Simulation summary

With r²SCAN, we obtain for K2TeO3 (P-3) a calculated band gap of 3.91 eV.

With HSE, we obtain for Fe$_{2}$SeS$_{3}$ (Pc, no. 7) a calculated band gap of 1.91 eV.

With HSE, we obtain for HgIBr (Cmc21) a calculated band gap of 3.10 eV. Measurements on HgIBr (alloy, Cmc21) find a band gap of 2.7 eV (approximate absorption edge from UV-vis diffuse reflectance).

With HSE, we obtain for InAlTe3 (Cc) a calculated band gap of 1.69 eV.

Calculations on BaCo$_{2}$(PO$_{4}$)$_{2}$·H$_{2}$O (C2, no. 5) with r²SCAN yield a calculated band gap of 1.95 eV.

Calculations on GeNCl (P3m1, no. 156) with HSE yield a calculated band gap of 1.86 eV.

With GGA-PBE, we obtain for Nb$_{2}$BS MAX phase a calculated band gap of 0.00 eV.

With r2SCAN+rVV10, we obtain for CrHg$_{3}$Se$_{2}$F$_{6}$ (P$\bar{3}$m1, no. 164) a calculated band gap of 0.64 eV.

With GGA-PBE, we obtain for Fe$_{3}$Ge$_{2}$ (R$\bar{3}$m, no. 166) a calculated band gap of 0.00 eV.

With HSE, we obtain for AlIn$_{3}$P$_{4}$ (Pm, no. 6) a calculated band gap of 1.95 eV. Experiment gives AlIn3P4 (alloy, P63mc) a band gap of 2.05 eV (nanostructure, 300 K, cathodoluminescence).

With HSE, we obtain for ThB$_{2}$O$_{5}$ (P2$_{1}$/m, no. 11) a calculated band gap of 6.43 eV.

With r²SCAN, we obtain for PbRh (P6/mmm, no. 191) a calculated band gap of 0.00 eV.